First-principles data

compound  symmetry  case  observed  theory  result
Ir₄MnCrTi₆  Amm2  -  -  DFT (PBEsol)  DOS within ~0.4 eV of E_F 0.541 states/eV per atom; energy of mixing ΔE_mix (reference states: Ti₆CrMn₅ and Ti₆CrIr₅, both in space group Cmmm) -82.02 meV/atom
AgPd₂W  P4/mmm  -  -  rMGGAC  DOS within ~0.4 eV of E_F 0.529 states/eV per atom
LaYCrN4  P21/m  (100) surface, 10.5 Å film  -  OFR2  ionization energy 5.06 eV
CuYS₂  P2₁2₁2₁  -  CuYS2 (Pnma): volume = 21.06 Å³/atom (diffraction)  r²SCAN+D3(BJ)-ATM  V/N 19.8 Å³/atom